First-principles data

With GAM, we obtain for Ba2Zn4AlGaSn2 (Amm2) a density of states within about 0.4 eV of the Fermi level of 0.366 states/eV per atom and an energy of mixing from BaZn2AlSn and BaZn2GaSn in the I4mm structure of -1.678 meV/atom. Calculations on Zr6Al2GaC3 (C2/m, no. 12) (ε_biax = -3% in the (001) plane) with MS0 yield a density of states within about 0.4 eV of the Fermi level of 0.384 states/eV per atom. Calculations on LaLuAg2Cu2Zn6 (Imm2, no. 44) with DFT-HSE06 yield a density of states within about 0.4 eV of the Fermi level of 0.397 states/eV per atom and an energy of mixing from LaAgCuZn3 and LuAgCuZn3 in the P-6m2 structure of 7.418 meV/atom. Calculations on Ca3AgIn2 (P4/mmm) with r2SCAN+D3(BJ)-ATM yield a density of states within about 0.4 eV of the Fermi level of 0.497 states/eV per atom. With DFT-HSE06, we obtain for Mg6NbV2Pb3 (C2/m, no. 12) a density of states within about 0.4 eV of the Fermi level of 0.224 states/eV per atom, a spin polarisation near the Fermi level of -24.45 % and a largest spin moment on one atom of 2.825 μB. Calculations on Ba2HgBiSb (P21/m, no. 11) with DFT-r2SCAN yield a density of states within about 0.4 eV of the Fermi level of 0.241 states/eV per atom and a highest zone-centre vibration of the computed cell of 112.8 cm⁻¹. Calculations on Y4GaSi3 (Cm, no. 8) with DFT (LDA) yield a density of states within about 0.4 eV of the Fermi level of 0.578 states/eV per atom and an energy of mixing from YGa and YSi in the Cmcm structure of -15.08 meV/atom. With LDA (VWN), we obtain for perovskite Ti3AlN a density of states within about 0.4 eV of the Fermi level of 1.026 states/eV per atom. Calculations on Sr2Zn4AlInSi2 (C2, no. 5) with DFT-r2SCAN yield a density of states within about 0.4 eV of the Fermi level of 0.220 states/eV per atom, a shear modulus (Hill average) of 48.91 GPa, a Young's modulus (Hill average) of 116.8 GPa, a highest zone-centre vibration of the computed cell of 329.1 cm⁻¹, an energy of mixing from SrZn2AlSi and SrZn2InSi in the Imm2 structure of 0.702 meV/atom and a Poisson's ratio (Hill average) of 0.194. Calculations on MgWSe4 (P2/c, no. 13) with DFT-PBEsol yield a density of states within about 0.4 eV of the Fermi level of 0.305 states/eV per atom, a shear modulus (Hill average) of 18.16 GPa, a Young's modulus (Hill average) of 49.23 GPa, a Poisson's ratio (Hill average) of 0.355, a longitudinal speed of sound in a polycrystal of 3.588 km/s and a transverse speed of sound in a polycrystal of 1.700 km/s. With rSCAN, we obtain for MgMnPt2 (Pmmm) a density of states within about 0.4 eV of the Fermi level of 0.288 states/eV per atom and a largest spin moment on one atom of 4.105 μB. Calculations on Ti6HfAl (P-6m2, no. 187) with DFT-HSE06 yield a density of states within about 0.4 eV of the Fermi level of 0.609 states/eV per atom, a shear modulus (Hill average) of 60.63 GPa, a Young's modulus (Hill average) of 155.9 GPa, a highest zone-centre vibration of the computed cell of 284.3 cm⁻¹, an energy of mixing from Ti3Al and Ti3Hf in the P63/mmc structure of 82.03 meV/atom and a Poisson's ratio (Hill average) of 0.286. Calculations on AlB2-type MgB2 with DFT-PBEsol yield a density of states within about 0.4 eV of the Fermi level of 0.228 states/eV per atom. When Ni0.5Pt0.5 (alloy, Fm-3m) is measured, the ordered moment is 0.28 μB (for Ni, magnetic diffuse neutron scattering). With DFT-HSE06, we obtain for L10 NiPt (P4/mmm) a density of states within about 0.4 eV of the Fermi level of 0.362 states/eV per atom, a spin polarisation near the Fermi level of -33.59 % and a largest spin moment on one atom of 1.317 μB. Calculations on 1T-PdSe2 with HSE12 yield a density of states within about 0.4 eV of the Fermi level of 0.258 states/eV per atom. With DFT-PBEsol, we obtain for MgGa (Cmmm) a density of states within about 0.4 eV of the Fermi level of 0.346 states/eV per atom. With rVV10, we obtain for W2TiMoTe8 (P-6m2, no. 187) (uniaxial strain ε = +1.5% along [11-20]) a density of states within about 0.4 eV of the Fermi level of 0.301 states/eV per atom, an energy relative to the unstrained cell of 1.562 meV/atom and a uniaxial stress, positive in tension of 1.270 GPa. With r2SCAN+D3(BJ)-ATM, we obtain for SrTaO3 (P4/mbm, no. 127) a density of states within about 0.4 eV of the Fermi level of 0.234 states/eV per atom. Calculations on Ti3V3C5N (P4/mmm, no. 123) with DFT-HSE06 yield a density of states within about 0.4 eV of the Fermi level of 0.340 states/eV per atom. Calculations on TiVMoCo (Imm2, no. 44) with vdW-DF2 yield a density of states within about 0.4 eV of the Fermi level of 0.961 states/eV per atom. Calculations on ZrTiCoPd (P4mm) with DFT-PBEsol (remark: doubtful: it relaxed to a cell whose proportions differ from the given one's by over 8%) yield a density of states within about 0.4 eV of the Fermi level of 0.892 states/eV per atom. Calculations on CsKAgF5 (Pmmm, no. 47) with rVV10 yield a density of states within about 0.4 eV of the Fermi level of 0.431 states/eV per atom. Calculations on HfNb2O4 (I41/amd) (on the lattice of HfV2O4) with DFT (LDA) yield a density of states within about 0.4 eV of the Fermi level of 0.283 states/eV per atom. Calculations on ZrTiGe (I4/mmm) with HISS yield a density of states within about 0.4 eV of the Fermi level of 0.671 states/eV per atom.